Calculated properties

Calculations on orthorhombic barium titanate (+3% uniaxial strain along [010]) with AM05 yield an E(ε) − E(0) of 6.413 meV atom⁻¹ and a uniaxial stress (+ tensile, − compressive) of 4.964 GPa.
With PBE, we obtain for the hafnium tantalum oxide HfTaO₄ (No. 115) an electronic DOS in a window of about ±0.2 eV centered on the Fermi energy of 0.681 states/eV per atom.
With PBE, we obtain for cadmium metasilicate (No. 155) (on the lattice of ZnSiO3) an electron band mass of 0.36 m_0.
With SCAN, we obtain for the Ru-Fe-Pt compound RuFe₂Pt (No. 123) (remark: not the ground state; doubtful: it includes the strain energy of another functional's geometry) an E_form of -0.07 eV per atom.
Calculations on the Mn-Co-Pt compound Mn₃Co₃Pt₂ (No. 99) (-1.2% uniaxial strain along [110]) with PBE (remark: not the ground state) yield a total magnetic moment per atom of 2.05 μB/atom.
Calculations on Ga5PAs4 (I-4m2) with PBEsol yield an electron band mass of 0.04 m_0.
With HSE06@PBE, we obtain for the indium aluminum nitride InAl₂N₃ (No. 156) (on the lattice of GaAl2N3) a calculated energy gap of 2.66 eV.
With revTPSS, we obtain for ordered In₀.₅Al₀.₅As (No. 31) a calculated energy gap of 0.80 eV.
With PBEsol, we obtain for Cs2CdZnO3 (Pc) (+3% biaxial strain in the (100) plane, other dimensions held) an E(ε) − E(0) of 12.56 meV atom⁻¹ and an average in-plane normal stress (+ tensile, − compressive) of 3.588 GPa.
Calculations on ScB7N8 (Pmm2) with LDA yield a V/N of 9.3 Å3/atom.
Calculations on SnHgSe2 (Cm) with PBE+D3(BJ) (remark: doubtful: the gap is so narrow that the bands may be crossed or inverted) yield a calculated energy gap of 0.03 eV.
Calculations on tungsten with r2SCAN yield a V/N of 16.0 Å3/atom. Measurements on it find a volume of 15.85 Å³/atom (diffraction).